DFT results

Task: estimate the PBEsol result for CrCo2GaC [P4/mmm].
Answer: a 3.726 Å and length of lattice vector c 3.792 Å

Q: What does HSE12 give for rock-salt indium nitride [No. 225]?
A: The computed energy gap is 1.38 eV.
Experimentally, InN (P63mc) has a band gap of 0.7 eV (photoluminescence).